r2SCAN+D4 predicts that CH4N2S in P21/c (at 8 GPa) has a cell volume per atom of 8.8 Å^3/atom. Experiment gives CH4N2S (P21/c) at ambient pressure a volume of 11.88 Å³/atom (diffraction).
LDA gives C12H14Cl2N2O8 in P-1 (remark: doubtful: it includes the strain energy of another functional's geometry) a ΔHf of -0.24 eV/atom.
N12 gives the Mg-Nb-Fe-Al compound MgNbFeAl in F-43m, No. 216 (remark: without LO-TO splitting) an ω_max(Γ) of 394 1/cm.
HSE06 gives Be3Zn4S5Se2 in R3m, No. 160 a theoretical band gap of 3.87 eV.